Calculations on ZrPt₆In (P4/mmm) with DFT (r2SCAN) yield an elastic constant (C11) of 307 GPa, an elastic constant (C12) of 184 GPa, an elastic constant (C13) of 189 GPa, an elastic constant (C33) of 300 GPa, an elastic constant (C44) of 101 GPa and an elastic constant (C66) of 106 GPa.
Calculations on AgCoF4 (C2/m) with r²SCAN+U yield a field gradient Vzz (Ag) of 7.24 ×10²¹ V/m², a field gradient's asymmetry (Ag) of 0.31, a field gradient Vzz (Co) of 18.6 ×10²¹ V/m², a field gradient's asymmetry (Co) of 0.08, a quadrupole coupling size (Co) of 189 MHz and a highest NQR line (Co) of 40.4 MHz.
With DFT (r2SCAN), we obtain for lead-tin yellow type I (Pb₂SnO₄) (P4₂/mbc) a mean electron mass of 0.35 electron masses.
Calculations on Pd₇ZnSb₂As₂ (I4/mmm) with DFT (r2SCAN) yield a quadrupole coupling size (Sb) of 90.0 MHz, a highest NQR line (Sb) of 27.0 MHz, a field gradient Vzz (As) of -10.6 ×10²¹ V/m², a field gradient's asymmetry (As) of 0.00, a quadrupole coupling size (As) of 79.8 MHz and a highest NQR line (As) of 39.9 MHz.
Calculations on YCoGe3 (Cmmm) with DFT (r2SCAN) yield a field gradient Vzz (Y) of 2.16 ×10²¹ V/m², a field gradient's asymmetry (Y) of 0.62, a field gradient Vzz (Co) of -3.04 ×10²¹ V/m², a field gradient's asymmetry (Co) of 0.24, a quadrupole coupling size (Co) of 30.9 MHz and a highest NQR line (Co) of 6.57 MHz.
With DFT (r2SCAN), we obtain for Sr4CuTi3O12 (Im-3m) a nearest neighbours (Ti–O) of 1.94 Å, a nearest neighbours (Cu–O) of 1.95 Å and a nearest neighbours (Sr–O) of 2.75 Å.
With DFT (r2SCAN), we obtain for Co₄Si₅ (P2₁/m) an elastic constant (C11) of 299 GPa, an elastic constant (C12) of 149 GPa, an elastic constant (C13) of 95.1 GPa, an elastic constant (C22) of 305 GPa, an elastic constant (C23) of 147 GPa and an elastic constant (C33) of 385 GPa.
Calculations on PuGa₂ (P6/mmm) with DFT (r2SCAN) yield an energy of formation of -0.54 eV per atom. Measurements on it find a formation enthalpy of -189.9 kJ/mol (solution calorimetry).
Calculations on Sc₂ZrNi₃ (Cmmm) with DFT (r2SCAN) yield an interband ε2 (3 eV) of 12 and an interband ε2 (5 eV) of 11.
With DFT (r2SCAN), we obtain for Ti₂CuZn₅ (I4/mmm) an interband ε2 (0.5 eV) of 29, an interband ε2 (0.75 eV) of 22, an interband ε2 (1 eV) of 13, an interband ε2 (1.25 eV) of 17, an interband ε2 (1.5 eV) of 20 and an interband ε2 (2 eV) of 20.
With r²SCAN+rVV10, we obtain for Au₂InTe₃ (Cc) a mean Bader basin volume (Au) of 28.8 Å³, a mean Bader basin volume (In) of 25.1 Å³ and a mean Bader basin volume (Te) of 35.4 Å³.
With DFT (r2SCAN), we obtain for ZrTa₈Nb₂ (C2/m) a permittivity at 633 nm (ε1) of -5.2 and a permittivity at 633 nm (ε2) of 8.3.
Calculations on C₁₇H₁₂F₄O (P1̄) with r²SCAN+rVV10 yield a mean Bader basin volume (C) of 9.8 Å³, a mean Bader basin volume (H) of 6.8 Å³, a mean Bader basin volume (O) of 12.9 Å³ and a mean Bader basin volume (F) of 15.2 Å³.
Calculations on Ca₃Zn₂In (Cmmm) with DFT (r2SCAN) yield a mean Bader charge (Ca) of 1.30 e, a mean Bader charge (Zn) of -1.24 e and a mean Bader charge (In) of -1.41 e.
With DFT (r2SCAN), we obtain for 121Sb Mössbauer spectroscopy of Ti₈InSb₂ (C2/m) an isomer shift against InSb (Sb) of 1.94 mm/s, a quadrupole coupling (Sb) of -1.80 mm/s, a field gradient Vzz (Sb) of 4.11 ×10²¹ V/m² and a field gradient's asymmetry (Sb) of 0.33.
Calculations on La2Au3InAl4 (P-4m2) with DFT (r2SCAN) yield a field gradient Vzz (La) of 7.01 ×10²¹ V/m², a field gradient's asymmetry (La) of 0.36, a quadrupole coupling size (La) of 34.9 MHz, a highest NQR line (La) of 7.38 MHz, a field gradient Vzz (In) of -14.8 ×10²¹ V/m² and a field gradient's asymmetry (In) of 0.00.
Calculations on Ni5Ga2Sn (I4/mmm) with DFT (r2SCAN) yield a width of hyperbolic range of 0.00 eV and a mean interband ε2 from 800 to 2500 nm of 48.
With DFT (r2SCAN), we obtain for Ir2FeSi (P4/mmm) a mean Bader basin volume (Ir) of 17.9 Å³, a mean Bader basin volume (Fe) of 10.6 Å³ and a mean Bader basin volume (Si) of 6.7 Å³.
Calculations on Cu₂Mg₇O₉ (P1̄) with DFT (r2SCAN) yield a field gradient Vzz (Cu) of -17.1 ×10²¹ V/m², a field gradient's asymmetry (Cu) of 0.26, a quadrupole coupling size (Cu) of 91.0 MHz and a highest NQR line (Cu) of 46.0 MHz.
With r²SCAN+rVV10 shifted to the HSE06 gap, we obtain for C₆H₁₁BrN₂O (P1̄) a refractive index at long wavelengths of 1.75, an electronic permittivity of 3.06, a refractive index at 589 nm of 1.80, a birefringence at long wavelengths of 0.311, a birefringence at 589 nm of 0.368 and a Abbe number of 20.
Calculations on YIn(PO₄)₂ (I4̄m2) with DFT (r2SCAN) yield an electrons per atom (filled shells, Y 4d) of 1.1, a band centre from the valence band top (filled shells, Y 4d) of -3.34 eV, an electrons per atom (filled shells, In 5s) of 0.5, a band centre from the valence band top (filled shells, In 5s) of -6.03 eV, an electrons per atom (filled shells, In 5p) of 0.7 and a band centre from the valence band top (filled shells, In 5p) of -4.57 eV.
With DFT (r2SCAN), we obtain for Ba₂Pd₃AuGa₄ (P4̄m2) an interband ε2 (0.5 eV) of 95, an interband ε2 (0.75 eV) of 52, an interband ε2 (1 eV) of 35, an interband ε2 (1.25 eV) of 26, an interband ε2 (1.5 eV) of 26 and an interband ε2 (2 eV) of 13.
Calculations on 237Np Mössbauer spectroscopy of Na₄NpO₅ (I4/m) with DFT (r2SCAN) yield an isomer shift against NpAl2 (Np) of -58 mm/s.
With DFT (r2SCAN), we obtain for Sc₆CS₅ (C2/m) an interband ε2 (0.5 eV) of 24, an interband ε2 (0.75 eV) of 20, an interband ε2 (1 eV) of 16, an interband ε2 (1.25 eV) of 7.7, an interband ε2 (1.5 eV) of 4.7 and an interband ε2 (2 eV) of 3.1.